First-principles data

Calculations on orthorhombic Cd3STe3Zn in Pmm2, #25 with Stillinger-Weber (force field) yield a transverse speed of sound in a polycrystal of 2.051 km/s and an elastic Debye temperature of 219.6 K. With PBEsol, we obtain for monoclinic Cl3FN4Th4 in Cm, #8 a transverse speed of sound in a polycrystal of 1.444 km/s and an elastic Debye temperature of 170.4 K. With HISS, we obtain for tetragonal CuNbPd2 in P4/mmm, #123 (remark: doubtful: it relaxed to a cell whose proportions differ from the given one's by over 8%) a transverse speed of sound in a polycrystal of 1.911 km/s and an elastic Debye temperature of 259.7 K. Calculations on rhombohedral HfHgO3 in R-3c, #167 with vdW-DF2 yield a transverse speed of sound in a polycrystal of 2.675 km/s and an elastic Debye temperature of 368.4 K. Calculations on EuLa2Ga3 in P4/mmm with r2SCAN yield a transverse speed of sound in a polycrystal of 2.038 km/s and an elastic Debye temperature of 226.0 K. With MACE-MPA-0 (machine-learned potential), we obtain for monoclinic Ag2HgSe2SiTe2 in Pc, #7 a transverse speed of sound in a polycrystal of 1.393 km/s and an elastic Debye temperature of 150.7 K. Calculations on triclinic CdP3SbSi2Zn in P1, #1 with SevenNet-l3i5 (machine-learned potential) yield a transverse speed of sound in a polycrystal of 2.503 km/s and an elastic Debye temperature of 295.3 K. Calculations on cubic Ge4Mg3Sr5 in P-43m, #215 with PET-OMAD-S (machine-learned potential) yield a transverse speed of sound in a polycrystal of 1.776 km/s and an elastic Debye temperature of 190.5 K. With PET-OMat-S (machine-learned potential), we obtain for orthorhombic Ag2Cu2YZn2 in Imm2, #44 a transverse speed of sound in a polycrystal of 1.772 km/s and an elastic Debye temperature of 232.7 K. With r2SCAN, we obtain for monoclinic AlAsGa3P3 in Pm, #6 a transverse speed of sound in a polycrystal of 3.638 km/s and an elastic Debye temperature of 436.0 K. Calculations on K3LaTb2S6 in C2/m with MACE-MPA-0 (machine-learned potential) yield a transverse speed of sound in a polycrystal of 2.505 km/s and an elastic Debye temperature of 274.0 K. With PBEsol, we obtain for monoclinic AlNaSSe in C2, #5 a transverse speed of sound in a polycrystal of 2.155 km/s and an elastic Debye temperature of 250.9 K. Calculations on orthorhombic MnNb2Zr in Immm, #71 with PBEsol yield a transverse speed of sound in a polycrystal of 2.490 km/s and an elastic Debye temperature of 327.3 K. With PBEsol, we obtain for HfTi2Ru3Fe3Ge3 in Imm2 a transverse speed of sound in a polycrystal of 3.341 km/s and an elastic Debye temperature of 470.5 K. Calculations on CoRh3As4 in Pm with PET-OMat-S (machine-learned potential) yield a transverse speed of sound in a polycrystal of 2.553 km/s and an elastic Debye temperature of 342.8 K. Calculations on cubic Ni4O8SiSn in F-43m, #216 with MACE-MPA-0 (machine-learned potential) yield a transverse speed of sound in a polycrystal of 3.542 km/s and an elastic Debye temperature of 537.4 K. When BaMoO4 (I41/a) is measured, the Debye temperature is 295 K (calorimetric, relaxation calorimetry at very low temperatures). Calculations on tetragonal BaMoO4 in I4_1/amd, #141 with PBEsol yield a transverse speed of sound in a polycrystal of 1.850 km/s and an elastic Debye temperature of 234.1 K. Calculations on triclinic ordered SrAs0.25P2.75 in P1, #1 with PBEsol yield a transverse speed of sound in a polycrystal of 2.348 km/s and an elastic Debye temperature of 275.6 K. With PBEsol, we obtain for ZnThN2 in Pmmn a transverse speed of sound in a polycrystal of 2.305 km/s and an elastic Debye temperature of 310.5 K. Calculations on MgBe3Se4 in P-43m with PET-OMAD-S (machine-learned potential) yield a transverse speed of sound in a polycrystal of 2.957 km/s and an elastic Debye temperature of 367.1 K. With PET-OMAD-S (machine-learned potential), we obtain for monoclinic BaC4N4PbS4 in C2, #5 a transverse speed of sound in a polycrystal of 1.853 km/s and an elastic Debye temperature of 226.6 K. With PET-OMat-S (machine-learned potential), we obtain for monoclinic AlBa4GaTe8 in Pm, #6 a transverse speed of sound in a polycrystal of 1.564 km/s and an elastic Debye temperature of 154.2 K. With PBEsol, we obtain for orthorhombic CoCu3 in Pmmm, #47 a transverse speed of sound in a polycrystal of 2.728 km/s and an elastic Debye temperature of 408.4 K. Calculations on monoclinic ordered Sc2Te0.5Se2.5 in C2, #5 with PET-OMAD-S (machine-learned potential) yield a transverse speed of sound in a polycrystal of 2.437 km/s and an elastic Debye temperature of 279.4 K.